Task: estimate the r²SCAN result for an Y3GaO(110) slab (Cmcm).
Answer: work function 2.82 eV

Q: What does r2SCAN+rVV10 give for a Cr2Rh3(105) slab (I4/mmm)?
A: The work function is 4.67 eV.

When Y2O2S (P-3m1) is measured, the band gap is 4.6 eV.
Q: What does G0W0 with spin-orbit coupling give for trigonal yttrium oxysulfide?
A: The theoretical band gap is 4.87 eV.

Task: estimate the r2SCAN+rVV10 result for an AlSiTe3(0001) slab (P-31m).
Answer: semilocal electron affinity 4.22 eV and semilocal ionisation energy 5.51 eV

Q: What does r2SCAN+rVV10 give for a Ta2PdS6(20-1) slab (C2/m)?
A: The work function is 5.71 eV.

Task: estimate the r²SCAN result for a Hf2TaC3(010) slab (Pnma).
Answer: surface energy 1.76 J/m²

Task: estimate the r2SCAN+rVV10 result for half-Heusler LiMgSb (F-43m).
Answer: binding energy of a hydrogen-like donor 30.4 meV, orbital radius of a hydrogen-like donor 19.1 Å and static permittivity that screens a point charge 12.2

Q: What does r2SCANh give for NaCuMg28Al2O32 (Cmmm)?
A: The density is 3.75 g/cm³ and the energy above competing phases is 43 meV/atom.

Q: What does GGA-PBEsol give for ScHf5N6 (C2/m)?
A: The formation energy is -1.95 eV per atom.

Q: What does HSE give for Sr24Hf3GeO32 (Pm-3m)?
A: The theoretical band gap is 4.41 eV.

Q: What does r²SCAN give for IrB2 (iridium diboride) (Pmmn)?
A: The density is 12.43 g/cm³, the energy above competing phases is 58 meV/atom, the cohesive energy is 6.59 eV/atom and the states at Fermi level is 0.26 per eV per atom.

Q: What does r²SCAN give for a TaSi(110) slab (Immm)?
A: The work function is 4.86 eV.